Computed values

Within r²SCAN+rVV10, Th2HfZr3Se6S6 (P-1) is found to have a ΔHf of -1.72 eV atom⁻¹.
magnesium selenide (MgSe) (I4/mcm) was studied in DFT-r2SCAN, where its cell volume per atom equals 27.6 Å^3/atom.
Within DFT-r2SCAN, MoMnCo₂ (P3m1) is found to have a D_calc of 8.92 g/cm³, a signed distance to the hull of all other phases (positive above) of 194 meV atom⁻¹, a cohesive energy per atom of 4.50 eV atom⁻¹ and an electronic DOS g(EF) of 0.91 per eV per atom.
Within DFT-r2SCAN, Cr2Si (I4/mcm) (remark: the magnetic order is undecided) is found to have a maximum local magnetic moment of 2.86 μ_B, a saturation magnetization of 0.17 T, a spin polarization ratio at the Fermi energy (absolute value) of 16 % and a FM stabilisation energy against the most favourable competing order of -224 meV per magnetic atom.
barium carbide (BaC₂) (Cmmm) was studied in DD-r²SCANH with spin-orbit coupling, where its calculated VBM–CBM gap equals 2.71 eV.
Within PBEsol+DMFT at 600 K with a fixed double counting, Dy₂Mo₃Si₄ (P2₁/c) (remark: 4f levels left out) is found to have a spectral weight on magnetic ions normalised to the total at the poorer edge of the DMFT energy gap, assigned 0 if there is no gap or a broad band sets it of 0.00 %.
Within DD-r²SCANH with spin-orbit coupling, CdBr2Cl3 (P-1) is found to have a calculated VBM–CBM gap of 3.60 eV.
beta-brass (CuZn) was studied in DFT-r2SCAN, where its bulk modulus B0 equals 136 GPa. In experiments on it, the bulk modulus is 116.2 GPa (from measured elastic constants).
Within r²SCAN+U, BaCu₂Ni₂F₁₂ (Pn-3) is found to have a calculated VBM–CBM gap of 1.07 eV.
Pt3Ga2As (Pnma) was studied in DFT-r2SCAN, where its net spin moment equals 0.00 μB per atom.
Cu₃MnGa₂Rh₂O₉ (P-6m2) was studied in r²SCAN+U, by a search for non-collinear orders, where its net magnetisation with non-collinear spins allowed equals 0.00 μB per formula unit.
Within r²SCAN+rVV10, Ag₂CoGe₂Te₅ (Pmma) is found to have a D_calc of 6.94 g/cm³, a signed distance to the hull of all other phases (positive above) of 168 meV atom⁻¹, a cohesive energy per atom of 3.14 eV atom⁻¹ and an electronic DOS g(EF) of 0.21 per eV per atom.